Calculated properties

ZrTa2C (Cmmm) was studied in r2SCAN meta-GGA, where its unit cell dimension a equals 4.835 Å, its lattice constant b equals 8.730 Å, its lattice constant c equals 3.082 Å, its crystal density equals 11.87 g cm⁻³ and its ⟨d_NN⟩ equals 2.211 Å.
Hg₄BeSe₅ (No. 82) (biaxial ε_∥ = -2%, (001) plane) was studied in PET-OMAD-S (machine-learned potential), where its average volume per atom equals 25 Å³/atom.
Within WC, GaZrHf (No. 194) is found to have a DOS within ~0.2 eV of E_F of 0.949 states/eV per atom.
ordered TiTa₀.₅Nb₀.₅Cu₄ (No. 12) (biaxial ε_∥ = +2%, (010) plane) was studied in r2SCAN meta-GGA, where its maximum distance from Ta to its first-shell neighbors equals 2.796 Å and its (010) out-of-plane strain equals -1.087 %.
Within r2SCAN-L, MoPt2-type Ni₂Cr (No. 71) is found to have an average volume per atom of 11 Å³/atom.
Within BEEF-vdW, BiCdCa (No. 139) is found to have an elastic tensor component C33 of 61.18 GPa, an elastic tensor component C44 of 2.44 GPa and a Poisson's ratio (Hill) of 0.369.
δ-YH₂ was studied in DFT (PBEsol), where its λ equals 0.236 and its 300 K electron mean free path equals 11.69 nm.
AuYO₂ (No. 166) was studied in MACE-MPA-0 (machine-learned potential) (remark: without LO-TO splitting), where its highest-frequency Γ mode without LO–TO splitting equals 620 1/cm.
Within DFT-LDA, Cd₂Mg₂KSb₃ (No. 166) (remark: doubtful: the gap is so narrow that the bands may be inverted) is found to have an electron effective mass of 0.10 m0.
Within PET-OMAD-S (machine-learned potential), ordered Rb₀.₈K₀.₂H (No. 166) is found to have an average volume per atom of 25 Å³/atom.
Within rVV10, Ba₄Cl₃FAt₄ (No. 121) is found to have a bulk elastic modulus of 29 GPa.
ordered Ta₀.₅Nb₀.₅W (No. 12) (with the lattice vectors of TaW₂Mo) was studied in r2SCAN meta-GGA, where its ρ(300 K) equals 6 micro-ohm cm.
RhRbTe₂ (No. 166) was studied in WC (remark: doubtful: it includes the strain energy of another functional's geometry), where its formation energy per atom equals -0.6 eV atom⁻¹.
GeGaAsSe (No. 156) was studied in rev-vdW-DF2, where its Voigt–Reuss–Hill shear modulus equals 21.01 GPa, its Hill-averaged Young's modulus equals 51.60 GPa, its elastic tensor component C11 equals 102.2 GPa, its elastic tensor component C12 equals 22.70 GPa and its elastic tensor component C13 equals 17.74 GPa.
MgLiKSe₂ (No. 119) was studied in DFT (PBEsol) (remark: without LO-TO splitting), where its highest-frequency Γ mode without LO–TO splitting equals 378 1/cm.
Within DFT-LDA, Bi2P2Te4I3Br (Cm) (remark: doubtful: it includes the strain energy of another functional's geometry) is found to have a formation energy per atom of -0.3 eV atom⁻¹.
Within rMS-RPBEl, RbNaSe (No. 129) (remark: doubtful) is found to have a hole effective mass (harmonic mean over directions) of 1.876 m0.
Within optB86b-vdW, Ca₂SrBa₃S₆ (No. 8) is found to have a calculated min. direct gap of 2.345 eV.
GaAgO₂ (No. 122) was studied in r2SCAN meta-GGA, where its average volume per atom equals 14 Å³/atom. Experiment gives GaAgO2 (Pna21) a volume of 13.59 Å³/atom (293 K, diffraction).
Within DFT (PBEsol), Cd₃BeSeTe₃ (No. 38) (remark: doubtful) is found to have a static dielectric constant ε_0 of 11.
Within r2SCAN+SOC, Ba2AgCu2 (R-3m) (remark: doubtful) is found to have a DOS within ~0.2 eV of E_F of 0.623 states/eV per atom.
L12 AgPt₃ (ε_[001] = -1.6%, uniaxial) was studied in LAK (remark: doubtful), where its DOS within ~0.2 eV of E_F equals 0.936 states/eV per atom.
SnCoCl₅F (No. 1) was studied in HSE06 hybrid DFT, where its unit cell dimension a equals 6.047 Å, its lattice constant b equals 6.087 Å, its lattice constant c equals 6.403 Å, its crystal density equals 3.515 g cm⁻³, its ⟨d_NN⟩ equals 2.299 Å and its shortest Co nearest-neighbour distance equals 2.099 Å.
Within DFT (PBEsol), ordered ZnSnP₀.₅As₁.₅ (No. 5) is found to have an average volume per atom of 24 Å³/atom.